* GaBiTe2 (R-3m), (10-10) surface, 5.1 Å film: TASK VBM depth below vacuum 4.29 eV
* AgNCO (Cmcm): DD-RSH-CAM calculated max. energy gap near E_F 4.751 eV, calculated energy separation between the highest filled and lowest empty states 4.751 eV [measured: optical gap 4.0 eV (optical)]
* (100) zircon-type VBiO₄ surface, 7.3 Å thick: DFT-PBEsol surface energy γ 0.33 J/m^2
* (112̄0) GaPd₂Sc surface (P6₃/mmc, #194), 10.6 Å thick: DFT-r2SCAN mean nearest-neighbor separation 2.604 Å, height difference between the highest and lowest nuclei in the film 8.488 Å, minimum interatomic distance 2.536 Å
* CoSrAsO₆ (P312, #149): DFT-r2SCAN calculated E_g 0.18 eV
* (100) Ag₂BaBSe₄ surface (I4̄2m, #121), 6.8 Å thick: DFT (LDA) work function φ 5.24 eV
* (100) PdSrP surface (I4₁md, #109), 8.4 Å thick: DFT-PBEsol surface energy γ 1.09 J/m^2
* plattnerite (PbO₂), (100) slab, 12.5 Å thick: DFT-PBEsol VBM depth below vacuum 7.67 eV
* (100) WTiSi₄ surface (C2/m, #12), 13.6 Å thick: DFT (LDA) work function φ 4.72 eV
* ZnPt₁₄V (P4/mmm, #123): DFT-HSE06 DOS near E_F (about ±0.4 eV) 0.778 states/eV per atom
* TiCoSi4 (R-3m): DFT-HSE06 (remark: doubtful: it includes the strain energy of another functional's geometry) formation energy -0.35 eV/atom
* Ru₆NbTa₃Ca₂ (I4mm, #107): SevenNet-l3i5 (machine-learned potential) B_0 135 GPa
* (110) Sn₄RhLa₂ surface (Amm2, #38), 4.8 Å thick: BEEF-vdW work function φ 3.59 eV
* (110) MoV₂Ti surface (Fm3̄m, #225), 8.6 Å thick: HSEsol work function φ 4.67 eV
* VSe (Cmcm, #63), substitutional Co on the vanadium site, site fraction 1/16: DFT-PBEsol (remark: doubtful) net spin magnetic moment per cell 0.140 μ_B, highest spin magnetic moment among all atomic sites 2.087 μ_B
* TlKCl₂ (R3m, #160), substitutional Ba on the K site, site fraction 1/7: DFT (LDA) net spin magnetic moment per cell 1 μ_B, highest spin magnetic moment among all atomic sites 0.054 μ_B
* Bi₂Sn₄Cu₅Au (P3m1, #156), neutral Bi monovacancy (next to 6 Cu), simulation box of 36 atoms: DFT-HSE06 DOS near E_F (about ±0.4 eV) 0.324 states/eV per atom
* Bi₂BaO₆ (P3̄1m, #162), substitutional P on the O site, site fraction 1/18: DFT (LDA) (remark: doubtful: it includes the strain energy of another functional's geometry) substitution energy 1.47 eV
* Pd₄ZrMg₃ (P4/mmm, #123), neutral Mg monovacancy (8-fold site), 32-site supercell, all Δμ = 0 relative to the elemental phases: MACE-MPA-0 (machine-learned potential) formation enthalpy 2.21 eV
* ZnTlCl₃ (Cc, #9), neutral antisite Zn on the Tl sublattice, 30-site supercell, all Δμ = 0 relative to the elemental phases: DFT-r2SCAN formation enthalpy 2.07 eV
* Ru₂La₂GeSi (P4mm, #99), substitutional Al on the Si site, site fraction 1/4: r2SCAN+SOC substitution energy 0.94 eV
* V₂Mo₂S₅Se₃ (Pm, #6): r2SCAN+rVV10 DOS near E_F (about ±0.4 eV) 0.496 states/eV per atom
* (010) Zn₂SnRb₂Te₄ surface (C2/m, #12), 4.4 Å thick: DFT-PBEsol surface energy γ 0.25 J/m^2
* Ti₂HfCr₃N₆ (P3m1, #156): PBEsol+DMFT largest long-lived d-shell local moment in the paramagnetic state 2.690 μ_B, maximum short-time (τ = 0) d-shell moment 2.962 μ_B